crystal	space group	case	experiment	method	theoretical band gap [eV]
Ga2Al3P3As2	R3m, rhombohedral	biaxially strained by +1% in the (0001) plane	-	HSEsol	1.9
ZnO	P63mc	-	ZnO (wurtzite, P63mc): band gap 3.2 eV	HSE06	2.4
ZnSnO3	Amm2, orthorhombic	-	ZnSnO3 (R-3): band gap 3.7 eV (powder, optical absorption)	HSE06	2.2
Cd4S2SeTe	R3m, rhombohedral	-	-	HSE06	0.8
BaMgHg2Al2	P-3m1	-	-	r²SCAN	0.0
fluorite-type HgF2	-	-	-	mBEEF	1.5
antiperovskite Mn4N	Pm-3m, cubic	external pressure of 12 GPa	-	HSE03	0.0
MoCoSi	P-62m, hexagonal	-	-	HSE06	0.0
Ba3Sb2O8	R-3m	-2.4% biaxial strain in the (0001) plane	-	PBEsol+D3	2.8
Co4Ga3Ge	P4/mmm, tetragonal	uniaxial [110] strain of +0.5%	-	PBEsol	0.0
LaNaS2	R3m, rhombohedral	keeping the LaInS2 lattice	-	PBEsol	2.6
ZrTi2O6	Cm	at 5 GPa	-	PBEsol	3.0
SrPbF6	R-3, rhombohedral	-	-	DD-r2SCANH+SOC	9.8
LaNiRuGe2	I-4m2, tetragonal	-	-	HSE06	0.0
Hf2NiGa	P4/mmm, tetragonal	-	-	HSE06	0.0
BaLa2O2	I4/mmm	on the lattice of BaY2O2	-	HISS	0.0
BaNa2SnS2Se2	C2, monoclinic	-	-	r²SCAN	2.6
Sr3CaMg2	P4/mmm	on the lattice of Ba3CaMg2	-	r²SCAN	0.0
CuInSnTe3Se	P1, triclinic	-	-	DD-r2SCANH	0.9
RbK2TeH	P4/mmm, tetragonal	-	-	WC	2.5
Ca2Ag	I4/mmm, tetragonal	-	-	r2SCAN+D4	0.0
PbSn3Te3Se	Amm2, orthorhombic	-	-	HISS	0.3
GaAl3PSb3	Pm, monoclinic	-	-	HSE06	1.2
α-Bi2SeO5	Aem2, orthorhombic	biaxially strained by +0.8% in the (100) plane	-	r2SCAN+D3(BJ)	3.3
ZnTaPt2	Pmm2	-	-	PBEsol	0.0
half-Heusler TiPdGe	-	biaxially strained by +0.75% in the (110) plane	-	HSE06	0.9
InGa5Sb6	R3, rhombohedral	biaxially strained by -1% in the (0001) plane	-	HSE06	0.6
CsKGeCl6	F-43m, cubic	-	-	HISS	4.0
CsNa2Bi	Pmmn, orthorhombic	-1.5% strain along the [010] axis, no transverse cell relaxation	-	HSE06	0.4
In2AlGaTe4	I-42m, tetragonal	-	-	HISS	0.3
Ta3TiW4	P4/mmm, tetragonal	-	-	HSE06	0.0
Pt5Zn	Cmmm, orthorhombic	-	-	BLYP	0.0